Computed values

formula; symmetry; method; volume per atom [Å^3/atom]; experimental value
Ni7Co2Mn3; P2/m; PBEsol; 10.6; -
HgMg5STe5; Cm; PBEsol; 31.5; -
NbTa3O8; P2/m; SevenNet-0 (machine-learned potential); 12.1; -
silicon diselenide (SiSe2); Fdd2; PET-MAD-S 1.6+D3(BJ) (machine-learned potential); 25.3; SiSe2 (Ibam): volume = 28.28 Å³/atom (diffraction)
RbSn4P3O12; F-43c; r²SCAN; 17.9; -
cubic germanium telluride; Fm-3m; PBE; 27.2; volume = 27.16 Å³/atom (diffraction)
SnPb4Se5; R-3m; PBE; 29.6; -
BiBa3N; P63/mmc; r²SCAN; 34.4; -
PbSbAsO6; P312; PBE; 14.7; -
ordered Hf0.5Zr0.5O2; Pc; PBEsol; 11.1; -
SnCuAu2; P4mm; PET-OMAD-S (machine-learned potential); 17.2; -
TaNbAsP; Imm2; PBE; 16.9; -
BeBrCl; Ima2; PET-OMAD-S+D3(BJ) (machine-learned potential); 22.7; -
PbSnGe2F8; P1; r2SCAN+rVV10; 15.6; -
Ti2NbCN2; P-3m1; PBE; 10.2; -
NiPdCo2; Pmmm; EAM (force field); 12.2; -
VMn; Pm-3m; PBE; 11.9; volume = 12.19 Å³/atom (diffraction)
MoWTa; Amm2; PBEsol; 16.1; -
In6Te5S; Cm; PBE+D3(BJ); 29.6; -
ordered In0.25Al0.75As; Amm2; PET-OMAD-S (machine-learned potential); 24.1; -
antifluorite sodium oxide; -; MACE-MPA-0 (machine-learned potential); 14.6; volume = 14.25 Å³/atom (diffraction)
MoSi2-type Al2Fe; I4/mmm; PBE; 12.8; -
PtNiGe2; P4mm; PBEsol; 14.4; -
ordered InSe0.5S0.5; P63mc; r2SCAN+D3(BJ); 28.1; -